Zr3Al3Si2C4 in P-3m1, on the lattice of Ti3Al3Si2C4 by HSE06 -> density of states within about 0.4 eV of the Fermi level 0.180 states/eV per atom
CuSr2I6 in C2/m by HSE06 -> largest spin moment on one atom 0.438 μB
rutile SnO2, -3% biaxial strain in the (110) plane by HSE06 -> theoretical smallest direct gap 3.447 eV; vs experiment: unstrained SnO2 (P42/mnm): band gap 3.6 eV (300 K, optical)
CuSbS in Pnma by PET-OMAD-S (machine-learned potential) -> volume 22 Å³ per atom
VSi in Pnma by LDA -> density of states within about 0.2 eV of the Fermi level 0.882 states/eV per atom
K2PoI6 in I4/m by r2SCAN (remark: without LO-TO splitting) -> highest zone-center phonon 138 cm⁻¹
CSi3Ge4 in P3m1 by PBEsol -> volume 19 Å³ per atom
rhombohedral BiBa2SbO6 by LDA -> volume 15 Å³ per atom; vs experiment: volume 15.66 Å³/atom (diffraction)
TlLiKSb in R3m by r2SCAN-L -> theoretical smallest direct gap 1.208 eV
ZnPd6Y in P4/mmm by PBEsol -> bulk modulus 161 GPa
Cd3MgO4 in P-43m, +1.5% uniaxial strain along [110] by PBEsol -> energy relative to the unstrained cell 0.619 meV/atom, uniaxial stress, positive in tension 0.876 GPa
Cu3AsS4 in P-43m, -2% uniaxial strain along [110] by r2SCAN -> density of states within about 0.2 eV of the Fermi level 0.270 states/eV per atom, energy relative to the unstrained cell 2.039 meV/atom, uniaxial stress, positive in tension -1.830 GPa
NaH2N in P-42_1m, -1.5% biaxial strain in the (001) plane, other dimensions held by LDA -> theoretical smallest direct gap 2.857 eV
La4GePTe2 in P2/m by PBEsol -> density of states within about 0.4 eV of the Fermi level 0.344 states/eV per atom
TaMg3N3 in Cmcm, +1% biaxial strain in the (100) plane by PBEsol -> energy relative to the unstrained cell 0.962 meV/atom, mean in-plane stress, positive in tension 1.174 GPa
delafossite InAgO2, -1% uniaxial strain along [11-20] by r2SCAN -> energy relative to the unstrained cell 0.775 meV/atom, uniaxial stress, positive in tension -1.443 GPa
α-cristobalite GeO2 in P41212, +2.25% uniaxial strain along [100] by r2SCAN+D3(BJ)-ATM -> energy relative to the unstrained cell 1.028 meV/atom, uniaxial stress, positive in tension 1.011 GPa
A15 Mo3Si by TM -> density of states within about 0.2 eV of the Fermi level 0.492 states/eV per atom
Mo2Si in P-62m by r2SCAN -> density of states within about 0.2 eV of the Fermi level 0.564 states/eV per atom
NiRhMo2 in Pmmm by LDA -> density of states within about 0.2 eV of the Fermi level 0.764 states/eV per atom, mean Fermi velocity 3.620 10⁵ m/s, shear modulus (Hill average) 136.1 GPa, Young's modulus (Hill average) 353.7 GPa, Poisson's ratio (Hill average) 0.299, longitudinal speed of sound in a polycrystal 6.548 km/s
MnCu2SiSe4 in I-42m, -0.8% biaxial strain in the (001) plane by PBEsol -> volume 21 Å³ per atom
TiGeO4 in I-4m2, +1.2% biaxial strain in the (001) plane by PBEsol -> lowest optical phonon at the zone centre (negative if imaginary) 178.6 cm⁻¹, mean lattice thermal conductivity at 300 K 19.63 W/(m K), lattice thermal conductivity along the c axis at 300 K 16.07 W/(m K)
ZnMnIn2F6 in Fm-3m, +1% biaxial strain in the (110) plane by r2SCAN -> theoretical band gap 2.5 eV
BN in F-43m, +1.2% uniaxial strain along [001] by GLLB-SC -> theoretical band gap 6.5 eV; vs experiment: unstrained BN (zincblende, F-43m): band gap 6.17 eV
RbCaCO3F in P-6m2 by SevenNet-0+D3(BJ) (machine-learned potential) (remark: without LO-TO splitting) -> highest zone-center phonon 1418 cm⁻¹
HfVCN in Pmn21 by BEEF-vdW -> volume 11 Å³ per atom
GaCu2Mg in Fm-3m by LDA -> density of states within about 0.2 eV of the Fermi level 0.203 states/eV per atom, mean Fermi velocity 12.48 10⁵ m/s
WCr3Sb8 in P422, -3.6% biaxial strain in the (110) plane by LDA -> magnetic moment 0.6 μB per atom
BaCu2 in P6/mmm by PBEsol (remark: without LO-TO splitting) -> highest zone-center phonon 164 cm⁻¹
Zr2Al in I4/mcm, +3% uniaxial strain along [100] by WC -> density of states within about 0.2 eV of the Fermi level 1.211 states/eV per atom
CuMgRbSe2 in Cmme by r2SCAN -> static dielectric constant 9
L12 Fe3Ge, -1.6% biaxial strain in the (001) plane by mBEEF -> magnetic moment 1.9 μB per atom; vs experiment: unstrained Fe3Ge (cubic, Pm-3m): saturation moment per atom 1.65 μB